{"formula": "CoAu₃AgCd₃", "sg": "P4mm", "case": "[001] axis strained uniaxially by -2.4%", "xc": "GGA-PBE", "mean transverse strain [%]": 1.206}
{"formula": "CuSnO₂", "sg": "I4mm", "xc": "LAK", "remark": "doubtful", "net magnetic moment [μB per atom]": 0.3}
{"formula": "IrNiSi4", "sg": "R-3m", "xc": "PET-OMat-S (machine-learned potential)", "bulk modulus [GPa]": 157}
{"formula": "PdCo3", "sg": "Cmmm", "xc": "GGA-PBEsol", "density [g/cm³]": 10.14, "mean distance to the nearest neighbour [Å]": 2.536, "lattice constant a [Å]": 5.077, "lattice constant b [Å]": 7.129, "lattice constant c [Å]": 2.563, "mean distance from the Co site to its 12 nearest neighbours [Å]": 2.541}
{"formula": "BaBi₂Pb", "sg": "P4/mmm", "xc": "PET-OMat-S (machine-learned potential)", "bulk modulus [GPa]": 36}
{"formula": "HgH2", "sg": "P42/mnm", "xc": "PET-MAD-S 1.6 (machine-learned potential)", "volume [Å³ per atom]": 16}
{"formula": "Ge5Si9", "sg": "R3m", "xc": "PET-MAD-S 1.6 (machine-learned potential)", "bulk modulus [GPa]": 81}
{"formula": "trigonal Te", "sg": "P3221", "case": "+0.8% biaxial strain in the (0001) plane", "xc": "rev-vdW-DF2", "energy relative to the unstrained cell [meV/atom]": 0.416, "mean in-plane stress, positive in tension [GPa]": 0.267}
{"formula": "ordered Hg₀.₅Zn₀.₅Se₀.₅Te₀.₅", "sg": "R3m", "case": "(0001) plane strained biaxially by +2.4%, remaining dimensions unchanged", "xc": "PET-OMAD-S+D3(BJ) (machine-learned potential)", "lowest optical phonon at the zone centre (negative if imaginary) [cm⁻¹]": 28.12}
{"formula": "normal spinel NiAl₂O₄", "case": "[110] axis strained uniaxially by -0.75%", "xc": "PET-OMat-S (machine-learned potential)", "energy relative to the unstrained cell [meV/atom]": 0.399, "uniaxial stress, positive in tension [GPa]": -1.694}
{"formula": "LiAgMn₂O₄", "sg": "P2/m", "case": "spin-paired calculation", "xc": "WC", "computed band gap [eV]": 0.0}
{"formula": "In₈WSSe₆", "sg": "P3m1", "case": "[11̄00]–[112̄0] shear strain: +2.25%", "xc": "rVV10", "density of states within about 0.4 eV of the Fermi level [states/eV per atom]": 0.321, "energy relative to the unstrained cell [meV/atom]": 0.565, "shear stress [GPa]": 0.242}
{"formula": "Cd2Zn8S8TeSe", "sg": "Pm", "case": "-1.5% uniaxial strain along [100]", "xc": "HSE06@PBE", "computed smallest direct gap [eV]": 1.630}
{"formula": "NbTi₃O₈", "sg": "Pmm2", "case": "biaxially strained by +1.2% in the (010) plane", "xc": "r²SCAN", "longest distance from Ti to its first shell of neighbours [Å]": 2.039, "strain normal to the (010) plane [%]": -1.301}
{"formula": "ordered Ta₀.₅Nb₀.₅Ru", "sg": "P4/mmm", "case": "biaxially strained by -1.5% in the (100) plane", "xc": "GGA-PBEsol", "lattice constant c [Å]": 6.727, "density [g/cm³]": 12.89, "mean distance to the nearest neighbour [Å]": 2.686, "shortest distance from Nb to its first shell of neighbours [Å]": 2.787, "longest distance from Nb to its first shell of neighbours [Å]": 3.065, "strain normal to the (100) plane [%]": 1.488}
{"formula": "YCo₅", "sg": "P6/mmm", "case": "[0001] axis strained uniaxially by -2.25%", "xc": "r²SCAN", "net magnetic moment [μB per atom]": 1.3, "expt.": "unstrained YCo5 (P6/mmm): saturation moment per atom = 1.383 μB (low-temperature magnetization)"}